Nb3Ir [Pm-3n] was studied in r2SCAN meta-GGA, where its shear modulus equals 111 GPa and its tensile modulus equals 288 GPa.
Pb2CdRuO6 [C2/m] was studied in r2SCAN meta-GGA, where its shear modulus equals 31 GPa and its tensile modulus equals 86 GPa.
Within r2SCAN meta-GGA, Ba3Ir2O9 [R-3c] is found to have a shear modulus of 32 GPa and a tensile modulus of 85 GPa.
Within r2SCAN+rVV10, zinc blende mercury selenide [F-43m] is found to have a shear modulus of 12 GPa and a tensile modulus of 35 GPa. When it is measured, the shear modulus is 14.8 GPa (isotropic average of measured elastic constants).
Sc2ZrN3 [P-3m1] was studied in r2SCAN meta-GGA, where its shear modulus equals 174 GPa and its tensile modulus equals 416 GPa.
beta-white phosphorus was studied in r2SCAN+rVV10, where its shear modulus equals 5 GPa and its tensile modulus equals 12 GPa. When P (white, I-43m) is measured, the shear modulus is 1.77 GPa and the Young's modulus is 4.61 GPa.
Within r2SCAN meta-GGA, Ti6MnRu5 [Immm] is found to have a shear modulus of 113 GPa and a tensile modulus of 290 GPa.
Within r2SCAN meta-GGA, potassium strontium vanadate (KSrVO4) [P2_12_12_1] is found to have a shear modulus of 35 GPa and a tensile modulus of 89 GPa.